Simulation summary

## ordered Al1.5Ga0.5CO in Fmm2
DFT-PBEsol results
atomic volume: 11.4 A^3/atom

## Rb2PdSe2 in Immm
DFT-PBEsol results
atomic volume: 28.6 A^3/atom

## intermetallic IrNi7 in Fm-3m
DFT-PBEsol results
atomic volume: 10.9 A^3/atom

## B2 RhY in Pm-3m
PET-OMAD-S (machine-learned potential) results
atomic volume: 19.3 A^3/atom
experiment: volume 19.77 Å³/atom (diffraction)

## ordered In0.75Al0.25 in Cmmm
vdW-DF-cx results
atomic volume: 23.9 A^3/atom

## ordered ZnGa0.5Al0.5 in C2/m
DFT-PBEsol results
atomic volume: 15.4 A^3/atom

## alpha-cristobalite germanium oxide
DFT (LDA) results
atomic volume: 13.6 A^3/atom
experiment: GeO2 (P42/mnm): volume 9.20 Å³/atom (diffraction)

## intermetallic Nb2PtAl3 in Cmmm
r2SCAN+SOC results
atomic volume: 15.9 A^3/atom

## intermetallic CaZn2Ga2 in Fmmm
SOGGA results
atomic volume: 18.2 A^3/atom

## Zr2N2Se in P63/mmc, (0001)-plane biaxial strain: -1%
DFT-HSE06 results
atomic volume: 14.9 A^3/atom

## cesium sodium indium bromide Cs2NaInBr4 in P2/m
AM05 results
atomic volume: 39.9 A^3/atom

## intermetallic YAlGa in P-6m2
DFT-r2SCAN results
atomic volume: 20.9 A^3/atom

## vanadium gallium oxide V3GaO8 in Cm, under uniaxial strain of -1.2% in the [010] direction
SevenNet-l3i5 (machine-learned potential) results
atomic volume: 11.8 A^3/atom

## intermetallic NiTa in P4/nmm
LAK results
atomic volume: 14.9 A^3/atom

## hafnium vanadium aluminum carbide HfV3Al2C2 in P3m1
PET-OMat-S (machine-learned potential) results
atomic volume: 13.2 A^3/atom

## ordered LaAl1.5Ga0.5 in Pmm2
DFT-HSE06 results
atomic volume: 25.1 A^3/atom